Calculated properties

* zinc-blende GaP: RPBE+D3 atomic volume 20.6 Å³/atom; vs measured: volume 20.24 Å³/atom (diffraction)
* Mn-Bi compound MnBi [P6₃/mmc, hexagonal], -0.75% biaxial strain in the (11-20) plane: PET-OMat-S (machine-learned potential) energy difference ΔE with respect to the unstrained lattice 0.767 meV per atom, avg. in-plane stress (+ = tension) -0.689 GPa
* InCuF2Cl2 [P4mm]: r²SCAN+rVV10 density of states N(E) averaged over approximately EF ± 0.2 eV 0.201 states/eV per atom
* Al1 As2 Ga1 In4 Sb4 [Cm, monoclinic]: PBEsol minimum first-shell distance around Al 2.541 Å, distance from Al to its farthest first-shell neighbor 2.663 Å
* BaAl2TiO6 [R32]: r²SCAN+D3(BJ)-ATM heat of formation -2.98 eV per atom
* W₂MoSi₆ (tungsten molybdenum silicide) [C222, orthorhombic]: r²SCAN atomic volume 13.3 Å³/atom
* Ge9Si [R3m], -1.5% biaxial strain in the (0001) plane, other dimensions held: GFN1-xTB (tight binding) energy difference ΔE with respect to the unstrained lattice 5.982 meV per atom, avg. in-plane stress (+ = tension) -2.747 GPa
* Cd1 Pb1 S1 Se1 [P3m1, trigonal]: PBE heat of formation -0.48 eV per atom
* CdMnAsCl [R3m]: PBE (remark: not the ground state) atomic volume 27.7 Å³/atom
* Al4 As1 P2 Sb1 [Pmm2, orthorhombic]: PET-OMAD-S (machine-learned potential) lowest zone-center optical phonon frequency (negative if imaginary) 69.91 cm⁻¹
* Pb₂YTaF₁₂ (lead yttrium tantalum fluoride) [C222, orthorhombic]: PBEsol D_calc 6.585 g/cm3, average nearest-neighbor distance ⟨dNN⟩ 2.108 Å, unit-cell edge length a 7.588 Å, b-axis lattice constant 11.20 Å, c 5.413 Å, mean distance d_avg of the 10 nearest atoms from the Pb site 2.696 Å
* InAlO₃ (indium aluminum oxide) [Pm3̄m, cubic]: PBE+D3(BJ) atomic volume 10.1 Å³/atom
* BiAlO₃ (bismuth aluminum oxide) [R3m, rhombohedral]: PBEsol+D3(BJ) electron band mass 0.30 m0
* LiCr2InF8 [I422], -1.2% biaxial strain in the (001) plane: LDA+U largest atomic spin magnetic moment 3.768 Bohr magnetons
* L21 ZnCo₂Ge: PBEsol heat of formation -0.20 eV per atom
* Cl1 N1 Zn2 [P3m1, trigonal]: PBE+D3(BJ) (remark: doubtful) polycrystalline shear modulus in the Voigt-Reuss-Hill approximation 17.11 GPa, modulus of elasticity (Hill average) 46.03 GPa, elastic constant C11 127.8 GPa, elastic constant C12 71.68 GPa, elastic constant C13 13.63 GPa, elastic constant C33 56.76 GPa
* Y3ScCu4 [Im-3m], -3% biaxial strain in the (001) plane: PET-MAD-S 1.6 (machine-learned potential) atomic volume 19.2 Å³/atom
* TaMo₃C₄ (tantalum molybdenum carbide) [Pm3̄m, cubic]: AM05 heat of formation -0.09 eV per atom
* Pb2BiVO6 [P4/mmm]: HSE06 (remark: not the ground state) net spin moment 0.11 Bohr magnetons per atom
* zinc-blende CdTe [F4̄3m, cubic], -0.5% uniaxial strain along [111]: PET-OMAD-S+D3(BJ) (machine-learned potential) (remark: without LO-TO splitting) highest phonon wavenumber at q = 0 (without LO–TO splitting) 155 cm⁻¹; vs measured: unstrained CdTe (F-43m): highest zone-centre phonon 141 cm⁻¹ (Raman scattering)
* W-Rh compound WRh₃ [P6₃/mmc, hexagonal], +1% biaxial strain in the (0001) plane: PBE unit-cell edge length a 5.560 Å, c 4.344 Å, D_calc 14.07 g/cm3, average nearest-neighbor distance ⟨dNN⟩ 2.698 Å, minimum first-shell distance around W 2.698 Å, distance from W to its farthest first-shell neighbor 2.780 Å; vs measured: unstrained WRh3 (MgCd3 type, P63/mmc): a = 5.453, c = 4.35 Å (ordered by annealing at 1200 C, X-ray diffraction)
* BiSbO4 [P-4m2], at 5 GPa: PBEsol density of states N(E) averaged over approximately EF ± 0.2 eV 0.186 states/eV per atom
* CuAu-ordered AlInAs2 [P-4m2], +1.2% biaxial strain in the (001) plane: PBE hole eff. mass (directional harmonic avg.) 0.117 m0, energy difference ΔE with respect to the unstrained lattice 2.109 meV per atom, avg. in-plane stress (+ = tension) 1.026 GPa
* α-AgF₂: r²SCAN+D4 calculated energy gap 0.00 eV; vs measured: band gap 2.2 eV (alpha-AgF2, ceramic, spectroscopic ellipsometry)
* In-Cu compound In₂Cu [P3̄m1, trigonal]: PW91 density of states N(E) averaged over approximately EF ± 0.2 eV 0.355 states/eV per atom, Fermi velocity averaged over the Fermi surface 11.05 10⁵ m/s
* TiWO₅ (titanium tungsten oxide) [Cc, monoclinic]: HSEsol calculated energy gap 3.30 eV
* Hg5SSe4 [R3m], +2% uniaxial strain along [0001]: PBE atomic volume 30.5 Å³/atom
* Ga3ScO6 [Cm], -3.6% biaxial strain in the (001) plane, other dimensions held: PBEsol (remark: doubtful) hole eff. mass (directional harmonic avg.) 3.140 m0
* Co3Pd [Imm2], spins ferromagnetic: PBEsol density of states N(E) averaged over approximately EF ± 0.4 eV 0.968 states/eV per atom, spin polarization around the Fermi energy -67.11 %, largest atomic spin magnetic moment 1.737 Bohr magnetons
* Cu6In3Al2GaO12 [P-31m], +2% biaxial strain in the (0001) plane: PBE (remark: doubtful) avg. in-plane stress (+ = tension) 3.975 GPa
* LuNi2B [P6222]: PBE atomic volume 13.0 Å³/atom
* Pd-Au-Ag compound PdAuAg₂ [Pmm2, orthorhombic], -2% biaxial strain in the (001) plane: EAM (force field) atomic volume 16.0 Å³/atom